Q: What does r2SCAN+rVV10 give for Ge2SSe (space group #6)?
A: The unit-cell edge length a is 4.489 Å, the b lattice parameter is 7.415 Å, the lattice parameter c is 10.81 Å and the lattice angle β of the conventional cell is 90.19 °.

Task: estimate the rev-vdW-DF2 result for a Br-on-Te substitution (next to 3 Mo) in MoZrTe4 (space group #187) (2.78% Br-doped).
Answer: unit-cell edge length a 3.704 Å, lattice parameter c 14.02 Å, mean distance between the dopant and its 3 nearest neighbours 2.658 Å and relative variation of the volume per atom -0.076 %

Q: What does r²SCAN give for Al substituting for Si (next to 4 Si) in Si4Ge3Sn (space group P3m1) (25% Al)?
A: The unit-cell edge length a is 4.002 Å, the lattice parameter c is 13.51 Å, the mean distance between the dopant and its 4 nearest neighbours is 2.473 Å and the relative variation of the volume per atom is 3.376 %.

Q: What does r²SCAN give for AlGa2As3 (space group #156)?
A: The unit-cell edge length a is 4.010 Å, the lattice parameter c is 9.818 Å, the volumetric mass density is 4.750 g/cc, the mean nearest-neighbour distance is 2.453 Å and the minimum interatomic distance is 2.451 Å.

In the lab, ZnSiN2 (Pna21) shows a = 5.246, b = 6.28, c = 5.022 Å (powder XRD, on the paper's own axes).
Task: estimate the GGA-PBEsol result for orthorhombic ZnSiN2.
Answer: unit-cell edge length a 5.240 Å, b lattice parameter 6.241 Å, lattice parameter c 5.029 Å, volumetric mass density 4.906 g/cc, mean nearest-neighbour distance 1.815 Å and mean Zn–neighbor distance (4 nearest neighbors) 2.037 Å

Task: estimate the GGA-PBE result for NiRhMo6 (space group #200).
Answer: unit-cell edge length a 4.933 Å, volumetric mass density 10.20 g/cc, mean nearest-neighbour distance 2.522 Å and mean Rh–neighbor distance (12 nearest neighbors) 2.763 Å

Task: estimate the GGA-PBEsol result for SnHf2GeO8 (space group #119).
Answer: unit-cell edge length a 6.703 Å, lattice parameter c 6.513 Å, volumetric mass density 7.675 g/cc, mean nearest-neighbour distance 1.888 Å and mean Ge–neighbor distance (4 nearest neighbors) 1.764 Å

Q: What does GGA-PBE give for GaAl2As3 (space group #1)?
A: The unit-cell edge length a is 4.048 Å, the b lattice parameter is 7.785 Å, the lattice parameter c is 9.655 Å, the volumetric mass density is 4.094 g/cc, the mean nearest-neighbour distance is 2.478 Å and the mean Al–neighbor distance (4 nearest neighbors) is 2.480 Å.